First-principles data

| formula | space group | case | functional | remark | result | observed |
|---|---|---|---|---|---|---|
| VSe2 | R3m | - | r²SCAN+D3(BJ) | - | magnetic moment 0.33 μB per atom | - |
| SeO3 | Pnna, No. 52 | - | DFT (PBEsol) | - | volume 10.6 Å³ per atom | SeO3 (P-421c): volume 15.32 Å³/atom (diffraction) |
| Sr2Al3GaS4Se4 | Pm | - | r²SCAN+D4 | - | electron effective mass 0.69 electron masses | - |
| ZnSeO4 | I4_1/a, No. 88 | on the lattice of ZnMoO4 | DD-RSH-CAM | - | theoretical band gap 5.36 eV | - |
| Mg2Nb2IBr7 | Cm | - | r²SCAN+D3(BJ) | - | density of states within about 0.4 eV of the Fermi level 0.425 states/eV per atom | - |
| AlGa4As5 | R3m, No. 160 | - | DFT (PBEsol) | - | volume 22.7 Å³ per atom | - |
| ZrVSn | I4/mmm | - | HSE06 hybrid DFT | without LO-TO splitting | highest zone-center phonon 284 cm⁻¹ | - |
| BaSrCaRuO6 | I-4, No. 82 | - | DFT-LDA | doubtful: it includes the strain energy of another functional's geometry | energy of mixing from Ba2CaRuO6 and Sr2CaRuO6 in the I4/m structure 8.980 meV/atom | - |